Calculated properties

| Crystal | Space group | System | Theory | Remark | Result | experiment |
|---|---|---|---|---|---|---|
| orthorhombic WS₃ | Cmce, orthorhombic | - | DFT-PBE | - | highest Γ-point phonon frequency of the simulation cell 538.5 cm-1 | - |
| Zn2V3O8 | P31c | - | PBE+U | - | heat of formation -2.25 eV per atom | - |
| trigonal Cd₂HgS₂Se | P3m1, trigonal | +0.8% equibiaxial strain in (0001) | DFT-r2SCAN | - | lowest q = 0 optical phonon frequency ν_opt (minus sign if imaginary) 23.34 cm-1 | - |
| trigonal Ru₅Rh | P-3m1, trigonal | - | r2SCAN+rVV10 | - | DOS within ~0.4 eV of EF 0.858 states/eV per atom | - |
| tetragonal ReNi₄ | I4/m, tetragonal | - | DFT-PBEsol | - | density 12.63 g/cc; average nearest-neighbour interatomic distance 2.482 Å; a 5.607 Å; c-axis lattice parameter 3.522 Å; average distance from the Re site to its 12 nearest neighbors 2.497 Å | - |
| trigonal CaMgTe₂ | P3m1, trigonal | +3.6% biaxial strain parallel to (0001), zero out-of-plane strain | GW (G₀W₀@PBE) | - | calculated bandgap 3.21 eV | - |
| ordered W₀.₅Mo₀.₅S₂ | - | isolated sheet, uniaxial strain εyy = +2%, y in-plane and ⊥ shortest lattice vector | DFT-PBEsol | - | ionisation energy 5.88 eV | - |
| Cs2PbSnI6 | P4/m | - | PET-OMAD-S (machine-learned potential) | - | second-order elastic constant C44 4.61 GPa | - |
| rock-salt LiCl | - | - | HSE06@PBE | - | calculated minimum direct energy gap 7.549 eV | band gap 9.4 eV |
| tetragonal HfSiO₄ | I4₁/amd, tetragonal | - | DFT-PBE | - | lowest q = 0 optical phonon frequency ν_opt (minus sign if imaginary) 144.6 cm-1; average ε∞ 3.926; static refractive index n(0) averaged over directions 1.982; optical birefringence (extraordinary minus ordinary) 0.063 | HfSiO4 (phase not stated): electronic permittivity 3.8 |
| orthorhombic MnSnO₄ | Cmmm, orthorhombic | - | MACE-MPA-0 (machine-learned potential) | without LO-TO splitting | maximum zone-center phonon frequency (no LO-TO splitting) 662 cm-1 | - |
| rhombohedral NaCuClBr | R3m, rhombohedral | - | DFT-PBE | without LO-TO splitting | maximum zone-center phonon frequency (no LO-TO splitting) 178 cm-1 | - |
| trigonal Cu₃P | P-3m1, trigonal | - | DFT-PBE | - | heat of formation 0.01 eV per atom | Cu3P (P63cm): formation enthalpy -129 kJ/mol (298 K, relative to white phosphorus) |
| In | I4/mmm | - | PW91 | - | volume per atom 27.2 A^3/atom | volume 26.14 Å³/atom (diffraction) |
| orthorhombic IrWO₅ | Amm2, orthorhombic | - | SevenNet-l3i5 (machine-learned potential) | - | volume per atom 13.5 A^3/atom | - |
| Bi2MnAlO6 | Amm2 | - | DFT-PBE | - | largest atomic spin magnetic moment 3.535 Bohr magnetons | - |
| alpha-LiAlO₂ | R-3m, rhombohedral | under an applied pressure of 12 GPa | HSE06@PBE | - | calculated minimum direct energy gap 8.940 eV | - |
| β1-Ni₃Si | - | - | WC | doubtful | DOS within ~0.2 eV of EF 0.455 states/eV per atom | - |
| orthorhombic Hf₂ZrTiSi₄ | Pmm2, orthorhombic | - | LAK | - | DOS within ~0.2 eV of EF 0.395 states/eV per atom | - |
| Hf2SnS3Se3 | - | sheet, +1.5% biaxial strain in its plane | DFT-r2SCAN | - | electron affinity (EA) 5.54 eV | - |
| trigonal HfSi₂CGe₂ | P3m1, trigonal | - | PET-MAD-S 1.6 (machine-learned potential) | - | second-order elastic constant C44 22.65 GPa | - |
| FeCoTe3O8 | C2 | - | PBE+U | - | magnetic moment per atom 0.00 Bohr magnetons per atom | - |
| Cd2ZnSeTe2 | Imm2 | +2% biaxial strain in the (100) plane | DFT-PBEsol | - | calculated minimum direct energy gap 0.286 eV | - |
| orthorhombic Sn₂InNbO₆ | Amm2, orthorhombic | - | DFT-PBE | - | heat of formation -1.79 eV per atom | - |